DFT results

compound & symmetry & system & measured & method & result \\
\hline
Ni3Sn & P63/mmc & +0.8% biaxial strain in the (0001) plane & unstrained Ni3Sn (P63/mmc): volume = 12.89 Å³/atom (diffraction) & vdW-DF3-opt1 & mean atomic volume 13 Å^3/atom \\
La2PtSn3 & Imm2 & - & - & HISS & mean density of states in a window of roughly ±0.2 eV centred on E$_{F}$ 0.414 states/eV per atom \\
CoMo$_{2}$NiTi$_{8}$ & I4/mmm & - & - & DFT (PBEsol) & mean atomic volume 15 Å^3/atom \\
BBa$_{2}$HN$_{2}$ & R$\bar{3}$m & - & - & DFT (PBEsol) & Debye characteristic temperature from elastic data 187.9 K \\